Calculated properties

Crystal; Space group; System; Functional; Remark; Result; observed
Ga₂AlSb₃; #119; -; GLLB-SC; -; calculated smallest direct gap 0.787 eV; -
LuSbO₄; #13; in the LuBiO₄ lattice; r2SCAN meta-GGA; -; calculated smallest direct gap 2.436 eV; -
CrRh₂; #194; -; SevenNet-l3i5 (machine-learned potential); -; bulk modulus 208 GPa; -
HfAgSn; #186; -; MACE-MPA-0 (machine-learned potential); -; volume 20.8 Å³/atom; -
TaRh2Zn; P4/mmm; -; optB86b-vdW; -; "density of states within about 0.2 eV of the Fermi level 0.766 states/eV per atom; mean Fermi velocity 4.544 10⁵ m/s"; -
TaVGa2; Pm; -; optB88-vdW; -; density of states within about 0.4 eV of the Fermi level 0.448 states/eV per atom; -
AlVGe; #129; -; DFT (PBEsol); -; volume 15.2 Å³/atom; -
NiSn; P63/mmc; -; MACE-MPA-0 (machine-learned potential); -; formation energy -0.25 eV/atom; NiSn (phase not stated): formation enthalpy -62.7 kJ/mol (298 K)
Cs₆Te₂SeS; #143; -; DFT (PBEsol); -; elastic Debye temperature 114.0 K; -
CaMg₂Sb₂O₈; #147; -; HSE06 hybrid DFT; -; calculated band gap 4.15 eV; -
ScAlTa₂O₈; #44; -; DFT (PBEsol); -; calculated band gap 2.77 eV; -
Mg4Zn2S4TeSe; Cm; +4.5% shear strain between [001] and [010]; mBJ; -; calculated band gap 3.80 eV; -
SiO2; P6322; +2.25% shear strain between [11-20] and [1-100]; WC; -; "energy relative to the unstrained cell -1.157 meV/atom; shear stress 0.863 GPa"; -
infinite-layer CaCuO₂; -; uniaxial strain ε = +1% along [100]; MS-PBEl; -; "density of states within about 0.2 eV of the Fermi level 0.175 states/eV per atom; mean Fermi velocity 6.833 10⁵ m/s; energy relative to the unstrained cell 0.634 meV/atom; uniaxial stress, positive in tension 2.115 GPa"; -
Cu₂InSbO₆; #146; -; PBEsol+SOC; -; net magnetic moment 0.20 μB/atom; -
V₂Ir₃In; #123; -; HSE06 hybrid DFT; -; formation energy -0.47 eV/atom; -
Hg6SSe2Te3; P3m1; -; DFT (PBEsol); -; "elastic constant C44 11.38 GPa; Poisson's ratio (Hill average) 0.369; longitudinal speed of sound in a polycrystal 2.831 km/s; transverse speed of sound in a polycrystal 1.288 km/s; elastic Debye temperature 137.5 K"; -
CuPS₃; #136; uniaxial strain ε = +1.2% along [001]; r2SCAN+D4; -; "energy relative to the unstrained cell 0.571 meV/atom; uniaxial stress, positive in tension 0.755 GPa"; -
Ba₂TlSbO₆; #87; P = 4 GPa; PET-OMAD-S (machine-learned potential); without LO-TO splitting; highest zone-center phonon frequency 699 cm-1; -
chalcopyrite ZnGeAs2; I-42d; +3.6% biaxial strain in the (110) plane; HSE06 hybrid DFT; -; volume 24.0 Å³/atom; unstrained ZnGeAs2 (I-42d): volume 22.40 Å³/atom (diffraction)
zinc-blende CdSe; F-43m; +2% biaxial strain in the (110) plane; DFT-LDA; -; calculated smallest direct gap 0.244 eV; unstrained CdSe (zincblende, F-43m): band gap 1.7 eV (300 K)
Ca2Ag3; P-3m1; -; DFT-LDA; -; density of states within about 0.2 eV of the Fermi level 0.517 states/eV per atom; -
ordered AlP₀.₂₅As₀.₇₅; #38; P = 4 GPa; SCAN0; -; calculated smallest direct gap 2.886 eV; -
MgLu₂O₄; #64; in the MgLa₂O₄ lattice; optB88-vdW; -; calculated band gap 2.96 eV; -
Cu₂MgSiSeSTe₂; #8; -; DFT (PBEsol); -; calculated band gap 0.63 eV; -
Cs₂Ca₂SbAs; #99; -; r2SCAN meta-GGA; -; highest zone-centre vibration of the computed cell 235.4 cm⁻¹; -
Ag₂InGaF₆; #12; in the Ag₂AuGaF₆ lattice; DFT (PBEsol); -; lowest optical phonon at the zone centre (negative if imaginary) -30.92 cm⁻¹; -
AuAlSe₂; #166; -; rSCAN; -; calculated smallest direct gap 2.068 eV; -
CrB₂; #194; -; r2SCAN+rVV10; -; density of states within about 0.4 eV of the Fermi level 0.362 states/eV per atom; -
Tl₂Te; #164; -; PET-OMat-S (machine-learned potential); -; lowest optical phonon at the zone centre (negative if imaginary) 44.75 cm⁻¹; -
CdPbC4N4S4; C2; -; BEEF-vdW; doubtful: it relaxed to a cell whose proportions differ from the given one's by over 8%; mean electron effective mass 1.53 m_e; -
Cu₂SnCl₆; #148; -; rVV10; -; bulk modulus 21 GPa; -